Simulation summary

LDA predicts that GaN (R-3m) (remark: doubtful: it includes the strain energy of another functional's geometry) has an energy of formation of -0.2 eV/atom. In the lab, GaN (P63mc) shows a formation enthalpy of -37.7 kcal/mol, or -0.817 eV/atom (N2 equilibrium pressure).
MACE-MPA-0 (machine-learned potential) predicts that In5GaSbPAs4 (Pm) has a volume of 29 Å³/atom.
GGA-PBEsol gives neutral selenium on the sulfur site (next to 1 Hg and 3 Zn) in ordered Hg₀.₄Zn₀.₆S₀.₈Se₀.₂ (Cm) (30-atom host supercell, chemical potentials taken from the elemental phases) a defect formation energy of 0.1 eV.
r²SCAN gives hexagonal close-packed nickel a density of states within about 0.2 eV of the Fermi level of 1.624 states/eV per atom, a spin polarisation near the Fermi level of -82.19 % and a largest spin moment on one atom of 0.768 μB. Experimentally, Ni (fcc, Fm-3m) has an ordered moment of 0.6 μB (for Ni, 0 K, neutron diffraction).
PBE0@PBE gives the (001) facet of MgTa₂O₆ (magnesium tantalate) (P4₂/mnm) (9.2 Å thin film) an electron affinity of 3.9 eV.
GGA-PBE predicts that a (110)-oriented RuNiAl₂ surface (P4/mmm) (8.4 Å thin film) has a work function of 4.8 eV.
SevenNet-0 (machine-learned potential) predicts that Sc₉B₃In₂Sn (P3̄m1) has a bulk modulus of 72 GPa.
PET-OMat-S (machine-learned potential) predicts that a (112̄0)-oriented MnSiSb₂ surface (P3m1) (6.0 Å thin film) has a surface energy of 0.3 J/m2.
AM05 gives a (111)-oriented L12 HfRh₃ surface (9.1 Å thin film) a density of states within about 0.2 eV of the Fermi level of 1.045 states/eV per atom.
GGA-PBEsol predicts that a (112̄0)-oriented ilmenite-type lithium niobate surface (R3̄) (7.8 Å thin film) has a surface energy of 1.0 J/m2.
PBE+D3(BJ) gives B substituting for C in otavite (CdCO3) (R-3c) (12.5% B) a largest spin moment on one atom of 0.202 μB.
GGA-PBE gives a germanium-on-aluminum substitution in alpha-silver aluminate (site fraction 1/7) a calculated widest gap near the Fermi level of 0.998 eV and a calculated gap between filled and empty levels of 0.000 eV. When undoped AgAlO2 (3-layer polytype, R-3m) is measured, the band gap is 3.2 eV (powder, diffuse reflectance).